{"formula": "AlB5P6", "sg": "Amm2", "xc": "r2SCAN+rVV10", "electronic density of states near the Fermi level (within about 0.4 eV) [states/eV per atom]": 0.037}
{"formula": "FePO4", "sg": "Cmcm", "xc": "DFT (PBEsol)", "electronic density of states near the Fermi level (within about 0.4 eV) [states/eV per atom]": 0.270, "near-EF spin polarization [%]": -11.91, "maximum spin magnetic moment on a single atom [μ_B]": 3.897, "measured": "FePO4 (Pnma): ordered moment 4.15 μB (for Fe, at 2 K, by neutron diffraction, on a powder)"}
{"formula": "NbTa3Hf2C6", "sg": "Pm", "xc": "r2SCAN meta-GGA", "electronic density of states near the Fermi level (within about 0.4 eV) [states/eV per atom]": 0.264}
{"formula": "C14 Laves phase NbFe2", "sg": "P63/mmc", "case": "no spin", "xc": "r2SCAN meta-GGA", "electronic density of states near the Fermi level (within about 0.4 eV) [states/eV per atom]": 1.391, "E − EFM (reference started ferromagnetic) [meV per Fe atom]": 406.7}